Calculated properties

Calculations on TiZrSiGe [Pm] (under uniaxial strain of +0.8% in the [010] direction) with PBEsol yield a maximum first-shell Ti–neighbour separation r_max of 2.896 Å and a ⟨ε_⊥⟩ of -0.245 %. Calculations on NiO [Fm-3m] with optB88-vdW (remark: doubtful) yield a C44 of 44.63 GPa, a Voigt-Reuss-Hill Poisson ratio ν_VRH of 0.385, a polycrystalline P-wave velocity of 6.436 km/s, an isotropic aggregate V_S of 2.784 km/s and a Debye temperature from elastic constants of 450.3 K. In experiments on NiO (Fm-3m), the C44 is 105 GPa, the Poisson's ratio is 0.28 (single crystal, 298 K), the longitudinal speed of sound is 6.6 km/s (293 K), the transverse speed of sound is 3.65 km/s (298 K) and the Debye temperature is 579 K (298 K, from elastic constants, sound velocities). Calculations on ZnZr3 [Pmm2] with PBE (remark: without LO-TO splitting) yield a top zone-centre optical mode of 180 cm^-1. Calculations on MgPbS2 [R3m] (under 3 GPa) with LDA yield a V/N of 25.9 Å³/atom. With PET-OMat-S (machine-learned potential), we obtain for Co4Mn2SiSb [R-3m] a minimum optical phonon frequency ω_min at the Γ point (imaginary modes negative) of 131.6 cm^-1. Calculations on A15 PtMo3 [Pm-3n] with PBEsol (remark: doubtful: the average over energy may be far from the value at the Fermi level itself, and can even change the other way) yield a N(E) within ~0.2 eV of E_F of 1.065 states/eV per atom. With r2SCAN+rVV10, we obtain for Al2TaVO8 [P2] (on the lattice of Al2TaNbO8) a computed band-gap energy of 1.90 eV. With GLLB-SC, we obtain for Hf2GeSiO8 [Cmm2] (+3.6% [001]/[100] shear strain) a hole eff. mass (directional harmonic avg.) of 2.410 m₀. With LDA, we obtain for Te [Pm-3m] (remark: doubtful: it includes the strain energy of another functional's geometry) an energy per atom referenced to the P3121 structure of 16.79 meV atom⁻¹. Calculations on an isolated sheet of ReTe2 with PBE yield an E_vac − E_F of 3.65 eV. With SevenNet-0 (machine-learned potential), we obtain for ζ-Nb2O5 (under uniaxial strain of -1.5% in the [100] direction) a V/N of 12.7 Å³/atom. Measurements on unstrained Nb2O5 (C2/c) find a volume of 11.91 Å³/atom (diffraction). With r2SCAN, we obtain for alpha-V2O5 [Pmmn] an electron effective mass m* of 2.76 m₀.